Calculated properties

Q: What does r2SCAN+rVV10 give for Hf3Zr3N8 (R3)?
A: The formation energy per atom is -1.86 eV per atom.

Task: estimate the r2SCAN+rVV10 result for MgNi₆O₇ (R-3, rhombohedral).
Answer: formation energy per atom -1.48 eV per atom

Task: estimate the r2SCAN+rVV10 result for CsMgMn₃As₃ (Pma2, orthorhombic).
Answer: maximum magnetic moment on an individual atom 4.01 μB, μ_0M_s 0.00 T and FM stabilisation energy against the most favourable competing order -372 meV per magnetic atom

Experimentally, KBiF6 (P-4c2) has a volume of 17.33 Å³/atom (diffraction).
Q: What does DFT (r2SCAN) give for potassium hexafluorobismuthate(V) (R-3, rhombohedral)?
A: The V/N is 19.1 Å³ per atom.

Q: What does DFT (PBE) give for Ti2Ni3Sn2 (P-4m2)?
A: The V/N is 15.8 Å³ per atom.

Experimentally, CsCuCl3 (hexagonal, P6122) has an optical gap of 2.2 eV (film, 298 K, direct, UV-Vis Tauc plot).
Q: What does r2SCAN+rVV10 give for caesium copper trichloride (P-3, trigonal)?
A: The computed smallest valence-to-conduction band separation at the same k-point is 1.11 eV.

Q: What does DFT (r2SCAN) give for gadolinium oxytelluride (I4/mmm, tetragonal)?
A: The maximum magnetic moment on an individual atom is 6.85 μB, the μ_0M_s is 0.00 T and the FM stabilisation energy against the most favourable competing order is -6 meV per magnetic atom.

Task: estimate the r2SCAN+rVV10 result for ordered CsSr₀.₅Ca₀.₅Br₃ (I4/m, tetragonal).
Answer: V/N 37.9 Å³ per atom